DFT results

KW3Te3 (P63/m), (32-50) surface
functional: r2SCAN+rVV10
surface energy: 0.3 J/m²

V5Te6 (C2/m, no. 12)
functional: r2SCAN+rVV10
remark: the magnetic order is undecided
largest atomic moment: 2.49 μB
magnetisation: 0.00 T

Ti2Fe2CoAl (P3m1, no. 156)
functional: DFT (r2SCAN)
formation energy: -0.4 eV per atom

orthorhombic indium monosulfide
functional: HSEsol
theoretical band gap: 2.0 eV
measured: band gap = 1.9 eV (single crystal, 300 K, optical measurements)

SiSe2 (P42/nmc)
functional: DFT (r2SCAN)
volume: 26 Å³ per atom
measured: SiSe2 (Ibam): volume = 28.25 Å³/atom (diffraction)

CsCo3In4 (R-3m, no. 166)
functional: r2SCAN+rVV10
volume: 23 Å³ per atom

Gd2MgZrO6 (P2_1/c, no. 14)
functional: hybrid DFT (HSE06)
remark: the magnetic order is undecided
largest atomic moment: 6.86 μB
magnetisation: 0.00 T
lead of parallel spins over the best other order: -1 meV per magnetic atom

BiTe2 (P-3m1, no. 164)
functional: DFT (r2SCAN)
net magnetic moment: 0.0 μB per atom

Rh3Sn2Bi (P6/mmm)
functional: DFT (r2SCAN)
shear modulus: 72 GPa
Young's modulus: 185 GPa

yttrium monoxide (YO) (R-3m, no. 166)
functional: DFT (r2SCAN)
shear modulus: 52 GPa
Young's modulus: 136 GPa

(3 3 1)-oriented Hg2Ta2O7 surface (Fd-3m, no. 227)
functional: r2SCAN+rVV10
remark: perhaps lowered by a distortion
surface energy: 1.5 J/m²

La3InO6 (Cmc2_1, no. 36)
functional: hybrid DFT (HSE06)
theoretical least direct gap: 4.42 eV
theoretical band gap with spin-orbit coupling: 4.24 eV

Ni5Ta3O12 (P1, no. 1)
functional: DFT (r2SCAN)
volume: 11 Å³ per atom

spinel MgSc2Se4 (Fd-3m)
functional: DFT (r2SCAN)
volume: 25 Å³ per atom

Ba24InSb7(BO3)8 (P-3m1, no. 164)
functional: DFT (r2SCAN)
formation energy: -2.5 eV per atom

Li4BeO3 (Cccm, no. 66)
functional: DFT (r2SCAN)
formation energy: -2.2 eV per atom

(1 0 -1)-oriented Ti9N7 surface (C2/m, no. 12)
functional: DFT (r2SCAN)
surface energy: 1.7 J/m²

(2 1 1)-oriented TiPd2Zn surface (Fm-3m, no. 225)
functional: DFT (r2SCAN)
surface energy: 1.7 J/m²

CoNi (R-3m, no. 166)
functional: DFT (r2SCAN)
shear modulus: 91 GPa
Young's modulus: 240 GPa
measured: CoNi (fcc, Fm-3m): shear modulus = 69.6 GPa, Young's modulus = 183.4 GPa (tensile test)

HfSnO4 (P2/m, no. 10)
functional: DFT (r2SCAN)
density: 8.11 g/cm³
energy above competing phases: 22 meV/atom
cohesive energy: 6.31 eV/atom

TcSb2 (Pnnm)
functional: DFT (r2SCAN)
bulk modulus: 113 GPa

Cd2SnSiAs4 (I-4, no. 82)
functional: r2SCAN+rVV10
formation energy: -0.2 eV per atom

CdNi12O6(OH)10F4 (C2/m, no. 12)
functional: r2SCAN+U
density: 5.05 g/cm³
energy above competing phases: 20 meV/atom

NiAu2Pb6 (P-62m, no. 189)
functional: DFT (r2SCAN)
density: 12.66 g/cm³
energy above competing phases: 61 meV/atom
cohesive energy: 3.15 eV/atom
states at Fermi level: 0.37 per eV per atom

Sr5Ge2Te2 (Cmce)
functional: DFT (r2SCAN)
theoretical band gap: 1.1 eV

ScNiIn (Pmma, no. 51), H(i)
functional: DFT (r2SCAN)
remark: in a cell of 36 atoms
binding energy of one added H atom: 0.59 eV
volume that one added H atom takes up: 1.8 Å³

(0 0 1)-oriented Ti11Ge4N18 surface (C2/m, no. 12)
functional: DFT (r2SCAN)
work function: 5.0 eV

Au5Zn (Cmmm), (131) surface
functional: DFT (r2SCAN)
work function: 5.0 eV

CaAgAsS3 (P2_13, no. 198)
functional: DFT (r2SCAN)
bulk modulus: 32 GPa

CuGaSiTe4 (I-4, no. 82)
functional: DD-r2SCANH with spin-orbit coupling
theoretical band gap: 1.4 eV

(0 2 1)-oriented HoNi2B2 surface (C2/c, no. 15), no spin
functional: DFT (r2SCAN)
surface energy: 2.0 J/m²

TiAl (Pmma)
functional: DFT (r2SCAN)
net magnetic moment: 0.0 μB per atom